According to mTASK, a neutral As-on-Ca antisite in Ca2Pd3AgAs4 (P-4m2) (40-atom cell) has a DOS near EF (about ±0.4 eV) of 0.304 states/eV per atom. According to r2SCAN meta-GGA, a V_I⁰ center (site 2 of 2) in KNa₂ScI₆ (R3) (30 atoms per supercell) has a mean outward relaxation of the nearest neighbours around the defect of 0.212 Å and a maximum host-atom displacement of 0.617 Å. At the GGA-PBEsol level, a W_Pt center in Cu3Au-type PtNi₃ (1 out of 8) shows a substitutional energy of -0.1 eV. According to GGA-PBEsol, VPt₄(100) (I4/m) (thickness t = 9.2 Å) has a surface formation energy of 2.7 J/m2. According to GGA-PBEsol, a (100) film of Pt4Ni5 (about 8 Å thick ({110} on the underlying cubic axes)) has a WF of 5.0 eV. According to MVS, a 2D sheet of HfSTe (Pm) (2L) has an IP of 5.2 eV. According to r2SCAN meta-GGA, Ga₄P₃Sb (P3m1) has a calculated energy gap between occupied and unoccupied states of 0.000 eV. At the HSE06 hybrid DFT level, BaScAuTe₃ (P2₁/m) shows a unit-cell parameter a of 8.826 Å, a unit cell dimension b of 4.380 Å, a c lattice constant of 10.06 Å, a mass per unit volume of 6.766 g/cc, an average nearest-neighbor distance ⟨dNN⟩ of 2.958 Å and a lattice parameter β (conventional cell) of 105.8 °. According to PET-MAD-S 1.6+D3(BJ) (machine-learned potential), CuC₃NH₄I (P1̄) has a ΔEf of -0.2 eV/atom. According to HSEsol, Pb₄GeTe₅(110) (I4) (thickness t = 14.2 Å) has a calculated minimum direct band gap of 1.567 eV. At the GGA-PBEsol level, MgPb5Cu4In4 (C2/m) shows a mass per unit volume of 9.355 g/cc, an average nearest-neighbor distance ⟨dNN⟩ of 2.934 Å, a unit-cell parameter a of 6.553 Å, a unit cell dimension b of 6.362 Å, a c lattice constant of 15.19 Å and a lattice parameter β (conventional cell) of 96.21 °. According to r2SCAN+D3(BJ), Sn₅S₈Se₂ (C2/m) has an average layer spacing d_avg of 6.029 Å. According to HSE06 hybrid DFT, orthorhombic NiSi(001) (Pnma) (thickness t = 13.8 Å) has a calculated electronic band gap of 0.0 eV. Measurements on bulk NiSi (Pnma) find a band gap of 0 eV (a metal, no gap). According to r2SCAN meta-GGA, Ba₄AsSe₂ (P2₁/m) has a DOS near EF (about ±0.4 eV) of 0.545 states/eV per atom. According to TASK, Mg₂Cd₃S₅(112̄0) (R3̄m) (thickness t = 7.5 Å) has an IP of 5.3 eV. At the rev-vdW-DF2 level, a Hg_Al center in delafossite AgAlO₂ (R3̄m) (1 out of 7) (remark: doubtful: it includes the strain energy of another functional's geometry) shows a substitutional energy of 9.4 eV. According to r2SCAN meta-GGA, an I_Te center in Nb₅Te (C2/m) (1 out of 4) has a substitutional energy of 1.9 eV. According to HSE06 hybrid DFT, the (10-10) surface of Y3PtAu2In3 (P-62m) (19.9 Å film) (remark: doubtful: it includes the strain energy of another functional's geometry) has a surface formation energy of 1.4 J/m2. At the r2SCAN+D3(BJ) level, a Be_Ge center in GeS₂ (P4₂/nmc) (1 out of 8) shows a unit-cell parameter a of 3.423 Å, a mean distance between the dopant and its 4 nearest neighbours of 2.120 Å and a lattice volume change on a per-atom basis of -2.733 %. According to HSE06 hybrid DFT, a neutral Pt-on-Ag antisite in La3Pt7Ag2 (C2/m) (36-atom cell, from the pure elements) (remark: doubtful: it includes the strain energy of another functional's geometry) has an E_form of -1.3 eV. According to HSE06 hybrid DFT, MgHg₂SSe₂(010) (Cmc2₁) (thickness t = 3.6 Å) has a calculated minimum direct band gap of 2.360 eV. At the r2SCAN+rVV10+SOC level, an As_Sb center (site 5 of 6) in Ga₅AlSb₆ (Pm) (1 out of 12) (remark: doubtful: it includes the strain energy of another functional's geometry) shows a substitutional energy of -0.2 eV. According to WC, a V_Pd⁰ center (site 3 of 3) in Ca₂Pd₃AuSi₄ (P4̄m2) (vs. pure elements, 40 atoms/cell) (remark: doubtful: it includes the strain energy of another functional's geometry) has an E_form of 2.0 eV. According to HSE06 hybrid DFT, KSr₂BiO₅ (Immm) has a unit-cell parameter a of 4.199 Å, a unit cell dimension b of 6.243 Å, a c lattice constant of 11.59 Å, a mass per unit volume of 5.501 g/cc, an average nearest-neighbor distance ⟨dNN⟩ of 2.272 Å and an average bond length from Sr to its 7 closest atoms of 2.606 Å.